[PET-OMAD-S (machine-learned potential)] TiTaAl2 [P4/mmm] (remark: without LO-TO splitting): maximum zone-center phonon frequency (no LO-TO splitting) = 304 cm-1
[DFT-PBEsol] cubic perovskite CaCsBr3 (remark: without LO-TO splitting): maximum zone-center phonon frequency (no LO-TO splitting) = 208 cm-1
[PBE+D3(BJ)] GaInO3 II, +1.6% uniaxial strain along [0001] (remark: without LO-TO splitting): maximum zone-center phonon frequency (no LO-TO splitting) = 624 cm-1
[DFT (LDA)] hexagonal close-packed Ru, at 3 GPa (remark: without LO-TO splitting): maximum zone-center phonon frequency (no LO-TO splitting) = 275 cm-1
[DFT-PBEsol] CaCN2 [R-3m], +1.5% uniaxial strain along [0001] (remark: without LO-TO splitting): maximum zone-center phonon frequency (no LO-TO splitting) = 2049 cm-1; vs experiment: unstrained CaCN2 (R-3m): highest zone-centre phonon 2031 cm⁻¹ (powder, IR absorption)
[DFT (r2SCAN)] B2 RuAl [Pm-3m], +2.4% biaxial strain in the (001) plane (remark: without LO-TO splitting): maximum zone-center phonon frequency (no LO-TO splitting) = 308 cm-1
[PET-OMAD-S (machine-learned potential)] MgSiO3 ilmenite, at 12 GPa (remark: without LO-TO splitting): maximum zone-center phonon frequency (no LO-TO splitting) = 830 cm-1; vs experiment: MgSiO3 (R-3) at ambient pressure: highest zone-centre phonon 802 cm⁻¹ (powder, 293 K, Raman spectroscopy)
[PET-OMAD-S (machine-learned potential)] TiTaMoAl5 [P4/mmm] (remark: without LO-TO splitting): maximum zone-center phonon frequency (no LO-TO splitting) = 334 cm-1
[AM05] Al2CGe [P63/mmc] (remark: without LO-TO splitting): maximum zone-center phonon frequency (no LO-TO splitting) = 606 cm-1
[DFT-PBEsol] Pb2SSe [P3m1] (remark: without LO-TO splitting): maximum zone-center phonon frequency (no LO-TO splitting) = 193 cm-1
[DFT-PBEsol] CaH2 [Fm-3m] (remark: without LO-TO splitting): maximum zone-center phonon frequency (no LO-TO splitting) = 938 cm-1
[DFT-PBEsol] antifluorite Li2S, +3% biaxial strain in the (110) plane, other dimensions held (remark: without LO-TO splitting): maximum zone-center phonon frequency (no LO-TO splitting) = 368 cm-1; vs experiment: unstrained Li2S (Fm-3m): highest zone-centre phonon 373 cm⁻¹ (powder, Raman spectroscopy)
[DFT-PBEsol] wurtzite ZnS, at 7.5 GPa (remark: without LO-TO splitting): maximum zone-center phonon frequency (no LO-TO splitting) = 378 cm-1; vs experiment: ZnS (F-43m) at ambient pressure: highest zone-centre phonon 277 cm⁻¹ (Raman scattering at room temperature)
[PET-OMAD-S (machine-learned potential)] rutile IrO2 (remark: without LO-TO splitting): maximum zone-center phonon frequency (no LO-TO splitting) = 774 cm-1; vs experiment: highest zone-centre phonon 752 cm⁻¹ (rutile, Raman scattering)
[DFT-PBEsol] LuPO3 [R-3c] (remark: without LO-TO splitting): maximum zone-center phonon frequency (no LO-TO splitting) = 498 cm-1
[DFT-PBEsol] CsCl-type AgSc, +1% uniaxial strain along [001] (remark: without LO-TO splitting): maximum zone-center phonon frequency (no LO-TO splitting) = 167 cm-1
[MACE-MPA-0 (machine-learned potential)] NbVHfN3 [I4mm] (remark: not the ground state; without LO-TO splitting): maximum zone-center phonon frequency (no LO-TO splitting) = 620 cm-1
[GFN1-xTB (tight binding)] TaW7 [P-4m2] (remark: without LO-TO splitting): maximum zone-center phonon frequency (no LO-TO splitting) = 400 cm-1
[MACE-MPA-0 (machine-learned potential)] Cu2AgNi [P4/mmm] (remark: without LO-TO splitting): maximum zone-center phonon frequency (no LO-TO splitting) = 220 cm-1
[DFT-PBEsol] LiZnP [F-43m] (remark: without LO-TO splitting): maximum zone-center phonon frequency (no LO-TO splitting) = 379 cm-1; vs experiment: highest zone-centre phonon 363 cm⁻¹ (Raman scattering)
[PET-OMat-S (machine-learned potential)] Al3TiCo [P3m1] (remark: without LO-TO splitting): maximum zone-center phonon frequency (no LO-TO splitting) = 393 cm-1
[DFT-PBEsol] fluorite-type CoSi2 [Fm-3m], -1% uniaxial strain along [110] (remark: without LO-TO splitting): maximum zone-center phonon frequency (no LO-TO splitting) = 348 cm-1
[DFT-PBEsol] SrCd2Sb2 [P-3m1] (remark: without LO-TO splitting): maximum zone-center phonon frequency (no LO-TO splitting) = 140 cm-1
[PET-OMAD-S (machine-learned potential)] hexagonal VSi2 (remark: without LO-TO splitting): maximum zone-center phonon frequency (no LO-TO splitting) = 423 cm-1